{"compound": "GaAl6P7", "space_group": "Cm", "system": "Ti_Al (site 3 of 6), 1 in 18", "method": "HSE03", "remark": "doubtful", "calculated maximum bandgap in the neighbourhood of the Fermi energy [eV]": 1.589}
{"compound": "Cd3SeTe2 (100)", "space_group": "Imm2", "system": "6.8 Å film", "method": "MACE-MPA-0 (machine-learned potential)", "specific surface energy [J m⁻²]": 0.20}
{"compound": "tetradymite-type Sb2SeTe2", "space_group": "R-3m", "system": "two-dimensional structure, 2 layers", "method": "PBE+D3(BJ)", "ionisation energy [eV]": 4.71}
{"compound": "tetragonal BaFe2As2 (101)", "system": "11.3 Å film", "method": "PBE", "remark": "doubtful", "work function Φ [eV]": 4.10, "observed": "BaFe2As2 (122-type iron arsenide, I4/mmm): work function = 1.8 eV ((001) face, photoemission spectroscopy)"}
{"compound": "Li3Ga2AlO6 (010)", "space_group": "C2/m", "system": "13.0 Å film", "method": "PBE+D3(BJ)", "electron affinity χ [eV]": 2.92}
{"compound": "PtCu2 (11-20)", "space_group": "P-3m1", "system": "6.7 Å film", "method": "PBEsol", "work function Φ [eV]": 4.75}
{"compound": "ordered Ta0.5Nb0.5N", "space_group": "P-3m1", "method": "PBEsol", "lattice parameter a [Å]": 2.900, "c-axis length [Å]": 5.832, "density ρ [g/cc]": 11.80, "mean distance to the closest neighbouring atom [Å]": 2.211, "shortest nearest-neighbor distance [Å]": 2.203}
{"compound": "ordered Mg0.25Zn0.75S (11-20)", "space_group": "P3m1", "system": "5.7 Å film", "method": "PBEsol", "specific surface energy [J m⁻²]": 0.53}
{"compound": "Cs3P2Br9", "space_group": "P-3m1", "method": "PBEsol", "orientationally averaged effective hole mass (harmonic average) [m₀]": 1.014}
{"compound": "BiSb3Te6", "space_group": "Cm", "system": "two-dimensional structure, 1 layer", "method": "PBE+D3(BJ)", "energy of cleavage [J m⁻²]": 0.46}
{"compound": "Sn2GeSiO8 (100)", "space_group": "Cmm2", "system": "9.6 Å film", "method": "SCAN", "calculated energy gap [eV]": 1.27}
{"compound": "InMnO3", "space_group": "P6_3/mmc", "system": "Sn_Mn, 12.5% Sn", "method": "r2SCAN", "remark": "not the ground state", "density of states within about 0.4 eV of the Fermi energy [states/eV per atom]": 0.108, "spin polarization ratio near the Fermi energy [%]": 94.07, "net spin magnetisation per cell [μB]": 28.98, "maximum local spin moment [μB]": 3.440}
{"compound": "ordered Mg0.25Cd0.75O", "space_group": "Amm2", "method": "SCAN", "ΔEf [eV atom⁻¹]": -1.58}
{"compound": "alpha-GeSe", "space_group": "Pnma", "system": "two-dimensional structure, 4 layers", "method": "rVV10", "mean distance to the closest neighbouring atom [Å]": 2.606, "z_max − z_min of the atomic positions [Å]": 19.54, "average spacing between adjacent layers [Å]": 5.628}
{"compound": "CoNiB", "space_group": "Fmmm", "system": "neutral B vacancy, under -2.4% of biaxial strain in the (100) plane ({001} on the underlying tetragonal axes), 24-atom cell, from the pure elements", "method": "PBEsol", "energy of formation [eV]": 1.61}
{"compound": "Al5PAs3Sb", "space_group": "Cm", "method": "r2SCAN+D3(BJ)", "calculated Eg^dir [eV]": 1.134}
{"compound": "ordered Sc0.5In0.5N", "space_group": "R-3m", "system": "neutral Vac_Sc, 28-atom cell", "method": "PBE", "average outward movement of the atoms coordinating the defect site [Å]": 0.182, "maximum atomic displacement in the host lattice [Å]": 0.183}
{"compound": "ordered Na2S0.5Se0.5 (101)", "space_group": "P4/mmm", "system": "3.8 Å film", "method": "AM05", "ionisation energy [eV]": 3.61}
{"compound": "α-Ga2O3", "system": "Y_Ga, 1 in 16", "method": "PBEsol", "lattice parameter a [Å]": 5.058, "c-axis length [Å]": 13.55, "average distance from the dopant site to its 6 nearest neighbors [Å]": 2.208, "relative change in volume per atom [%]": 2.777}
{"compound": "ordered Zr0.5Ti0.5O2 (110)", "space_group": "Pmc2_1", "system": "10.7 Å film", "method": "PBE", "remark": "doubtful: it includes the strain energy of another functional's geometry", "specific surface energy [J m⁻²]": 0.39}
{"compound": "BaMnO3", "space_group": "P63mc", "system": "neutral Mn vacancy, 30-atom cell, from the pure elements", "method": "PBEsol", "energy of formation [eV]": 4.99}
{"compound": "hcp Ni", "space_group": "P63/mmc", "system": "(10-10) surface, 10.8 Å film", "method": "PBE", "mean distance to the closest neighbouring atom [Å]": 2.446, "height difference between the highest and lowest nuclei in the film [Å]": 9.098, "shortest nearest-neighbor distance [Å]": 2.412}
{"compound": "α′-Ga2S3 (010)", "space_group": "Cc", "system": "9.6 Å film", "method": "PBE", "electron affinity χ [eV]": 3.90}
{"compound": "CsPbIBr2", "space_group": "P4/mmm", "method": "LDA", "average electron effective mass [m₀]": 0.17}
{"compound": "PbSnBr4", "space_group": "C2/m", "system": "two-dimensional structure, 2 layers", "method": "rev-vdW-DF2", "mean distance to the closest neighbouring atom [Å]": 3.021, "z_max − z_min of the atomic positions [Å]": 9.819, "average spacing between adjacent layers [Å]": 6.404}
{"compound": "Sn4S4Te3Se", "space_group": "P3m1", "method": "PBE+D3(BJ)", "lattice parameter a [Å]": 7.666, "c-axis length [Å]": 6.102, "density ρ [g/cc]": 5.695, "mean distance to the closest neighbouring atom [Å]": 2.715, "average spacing between adjacent layers [Å]": 6.102}
{"compound": "PtS2", "space_group": "P-3m1", "system": "two-dimensional structure, 2 layers", "method": "PBEsol", "ionisation energy [eV]": 5.51}
{"compound": "CsRbClI", "space_group": "R3m", "system": "(11-20) surface, 7.7 Å film", "method": "PBE", "specific surface energy [J m⁻²]": 0.16}
{"compound": "stannite Cu2ZnSnS4", "system": "neutral Vac_Sn, 32-atom cell, from the pure elements", "method": "LAK", "remark": "doubtful: it includes the strain energy of another functional's geometry", "energy of formation [eV]": 3.31}
{"compound": "LaCrO3", "space_group": "R-3c", "system": "Co substituting for Cr, 1 in 6", "method": "PBE", "substitution energy [eV]": 2.78}
{"compound": "B27 TiSi", "method": "PBEsol", "remark": "doubtful: it includes the strain energy of another functional's geometry", "ΔEf [eV atom⁻¹]": -0.85, "observed": "formation enthalpy = -39.2 kcal/mol, or -0.85 eV/atom (orthorhombic)"}
{"compound": "In2GaPAs2", "space_group": "P3m1", "method": "PBE", "single-crystal elastic constant C44 [GPa]": 26.51, "VRH Poisson's ratio": 0.273, "Vickers hardness predicted by an empirical model [GPa]": 4.367, "polycrystalline P-wave velocity [km s⁻¹]": 4.310, "speed of sound (shear waves, polycrystal) [km s⁻¹]": 2.409, "Debye temperature from elastic constants [K]": 267.2}